r2SCAN+D4 predicts that diarsenic tritelluride in R3c, rhombohedral has a bulk modulus of 14 GPa. When As2Te3 (C2/m) is measured, the bulk modulus is 24 GPa (powder, high-pressure X-ray diffraction).

r2SCAN+rVV10 gives NbO(SeO3)F in P21/c a formation energy of -2.11 eV/atom.

DFT (r2SCAN) predicts that CoCr3Te6 in P-31c, trigonal has a largest atomic moment of 3.28 μB, a magnetisation of 0.44 T, a size of the spin polarisation at Fermi level of 82 % and a lead of parallel spins over the best other order of 65 meV per magnetic atom.

PBEsol+DMFT at 600 K with a fixed double counting, paramagnetic predicts that Mn3Mo2W2 in P6/mmm, hexagonal (double counting: fixed, bands: pbesol, kelvin: 600) has a paramagnet's gap by DMFT of 0.0 eV, a mass enhancement by DMFT of 1.57, an electronic heat capacity coefficient γ by DMFT, per formula unit of 36.1 mJ/(mol K²), a paramagnet's largest lasting local moment along one axis by DMFT of 0.71 μB and a largest instantaneous local moment along one axis by DMFT of 2.10 μB.

r2SCAN+rVV10 predicts that zinc-blende GaBi in F-43m has a shear modulus of 24 GPa and a Young's modulus of 62 GPa.

DFT (r2SCAN) predicts that BiGaO3 in Pnma has a formation energy of -1.63 eV/atom.

DFT (r2SCAN) predicts that Cu2Zn2O3 in P63/mmc (remark: the magnetic order is undecided) has a net magnetic moment of 0.04 μB/atom.

r2SCAN+rVV10 predicts that O7RuV2 in P21/c, monoclinic has a density of 5.14 g/cm³, an energy above competing phases of 17 meV/atom and a cohesive energy of 5.75 eV/atom.

hybrid DFT (HSE06) gives GaO6V2 in Cm, monoclinic (remark: the magnetic order is undecided) a largest atomic moment of 0.71 μB and a magnetisation of 0.00 T.

DFT (r2SCAN) predicts that the (01-16) surface of Ti5FeSb6 in P-3m1 has a surface energy of 1.14 J/m2.

DFT (r2SCAN) gives FePtSi2 in Pmc21, orthorhombic a net magnetic moment of 0.00 μB/atom.

DFT (r2SCAN) gives Ba2La2NbAs5 in C2 a density of 5.62 g/cm³, an energy above competing phases of 158 meV/atom and a cohesive energy of 4.53 eV/atom.

DFT (r2SCAN) gives B2MnTa2 in P4/mbm, tetragonal a net magnetic moment of 0.00 μB/atom.

DFT (r2SCAN) gives Ba3O5Ru in Pnnm, orthorhombic a formation energy of -2.41 eV/atom.

DFT (r2SCAN) gives Fe6Ni5O16Ti in P2/m, monoclinic a formation energy of -1.71 eV/atom.

hybrid DFT (HSE06) gives Ag2F4Ni in Pbam, orthorhombic a formation energy of -1.69 eV/atom.